DFT results

compound	symmetry	case	observed	theory	remark	result
CuRb₂SbCl₆	No. 164	-	-	GGA-PBEsol	-	electron effective mass m* 0.61 m0
Al₂GaInSe₆	No. 146	-	-	MACE-MPA-0+D3(BJ) (machine-learned potential)	-	lowest zone-centre optic mode frequency (negative when imaginary) 48.54 cm^-1
InSbTe₃	No. 160	-	-	PBE+D3(BJ)	-	density ρ 6.680 g/cm³; ⟨dNN⟩ 2.985 angstrom; unit-cell edge length a 4.276 angstrom; unit cell dimension c 29.16 angstrom; average distance from the Te site to its first coordination shell 3.045 angstrom
Ni₂PbO₃	No. 65	under 6 GPa pressure	-	LDA	-	net spin moment 0.07 Bohr magnetons per atom
4H-silicon carbide	No. 186	-	formation enthalpy = -66.6 kJ/mol (4H)	GGA-PBE	-	ΔHf -0.27 eV atom⁻¹
AlIn₃N₄	No. 65	-	-	PW91	doubtful	hole effective mass (harmonic mean over directions) 0.464 m0
L12 PtFe₃	No. 221	ε_[001] = -2%, uniaxial	-	PET-OMat-S (machine-learned potential)	-	strain energy 0.557 meV/atom; σ_uniaxial (tensile > 0) -0.649 GPa
NbTi₃O₈	No. 10	-	-	GGA-PBE	-	unit-cell edge length a 4.707 angstrom; unit cell dimension b 2.983 angstrom; unit cell dimension c 9.418 angstrom; density ρ 4.578 g/cm³; ⟨dNN⟩ 1.984 angstrom; β angle of the conventional unit cell 90.58 degrees
Mn3Ru3In2C2	P4mm	+1.2% shear strain between [001] and [110]	-	GGA-PBEsol	-	⟨dNN⟩ 2.132 angstrom; smallest first-neighbour distance of ruthenium 1.976 angstrom; first-shell Ru bond distance (max.) 2.087 angstrom
defect chalcopyrite mercury gallium selenide	-	under uniaxial strain of +1.5% in the [001] direction, other dimensions fixed	unstrained HgGa2Se4 (I-4): band gap = 2.08 eV (experimental column of Table 2)	GGA-PBEsol	-	computed band-gap energy 0.90 eV
Mo₂Ta	No. 69	-	-	AM05	-	V/N 16.0 Å^3/atom
Pt₃IrGe₂Si₂	No. 6	biaxially strained by +3% in the (001) plane, cell otherwise fixed	-	GGA-PBE	-	computed band-gap energy 0.00 eV
Ni2Si	Fm-3m	-	Ni2Si (anti-PbCl2 type, low-temperature form, Pnma): formation enthalpy = -132 kJ/mol (298 K)	PET-OMat-S (machine-learned potential)	-	ΔHf -0.40 eV atom⁻¹
TaNbN2	P4/mmm	-	-	SevenNet-l3i5 (machine-learned potential)	-	V/N 10.9 Å^3/atom
HfZrCl8	P2	+0.75% shear strain between [100] and [010]	-	PBE+D3(BJ)	-	strain energy 0.044 meV/atom; τ_shear 0.080 GPa
PbSi₂C₃	No. 44	under uniaxial strain of +2.4% in the [010] direction, other dimensions fixed	-	PBEsol+D3(BJ)	doubtful	hole effective mass (harmonic mean over directions) 0.866 m0
HfMoCN	P3m1	-	-	PET-MAD-S 1.6 (machine-learned potential)	-	bulk modulus K 268 GPa
zirconium titanate	No. 65	under uniaxial strain of +1.5% in the [001] direction, other dimensions fixed	-	rigid-ion Morse (force field)	-	lowest zone-centre optic mode frequency (negative when imaginary) 178.9 cm^-1
PbCuKN₂	No. 115	-	-	GGA-PBEsol	doubtful: it includes the strain energy of another functional's geometry	ΔHf 0.70 eV atom⁻¹
Ga3AlN4	P3m1	-0.5% biaxial strain in the (10-10) plane	-	GFN1-xTB (tight binding)	-	V/N 12.7 Å^3/atom
Ga2Al2SbAs3	Fmm2	-	-	WC	-	computed band-gap energy 0.67 eV
TiSr₂GeO₆	No. 225	-	-	GGA-PBEsol	doubtful	electron effective mass m* 1.46 m0
B20 cobalt monosilicide	No. 198	-1% (001) biaxial strain	unstrained CoSi (B20, P213): density = 6.5 g/cm³	GGA-PBEsol	-	density ρ 6.933 g/cm³; ⟨dNN⟩ 2.290 angstrom; smallest first-neighbour distance of cobalt 2.290 angstrom; first-shell Co bond distance (max.) 2.704 angstrom; lattice strain Δd/d0 of the (001) planes 0.815 %
NiPtSi₂	No. 99	-	-	GGA-PBEsol	-	V/N 12.9 Å^3/atom
HgPbSSe	P3m1	-	-	LDA	-	computed smallest valence-to-conduction band gap at the same k-point 0.402 eV
Pb2Zn2S3Se	P3m1	-	-	GGA-PBEsol	-	ΔHf -0.49 eV atom⁻¹
ZrY₂Ba	No. 187	-	-	GGA-PBEsol	-	V/N 31.9 Å^3/atom
Pd₂CoMn	No. 47	-	-	GGA-PBE	-	net spin moment 1.59 Bohr magnetons per atom
Sc2GaAl2N5	C2/m	-	-	PET-MAD-S 1.6+D3(BJ) (machine-learned potential)	-	lowest zone-centre optic mode frequency (negative when imaginary) 113.8 cm^-1
WHfCN	No. 160	-	-	GGA-PBE	-	DOS near EF (about ±0.2 eV) 0.315 states/eV per atom; average Fermi velocity 6.369 10⁵ m/s
ScAl2N3	P3m1	+1% biaxial strain in the (0001) plane	-	AM05	-	V/N 12.0 Å^3/atom
AlBN₂	No. 187	under 6 GPa pressure	-	rVV10	-	unit-cell edge length a 2.858 angstrom; unit cell dimension c 6.221 angstrom; density ρ 2.484 g/cm³; ⟨dNN⟩ 1.650 angstrom; smallest first-neighbour distance of aluminum 1.650 angstrom; first-shell Al bond distance (max.) 1.650 angstrom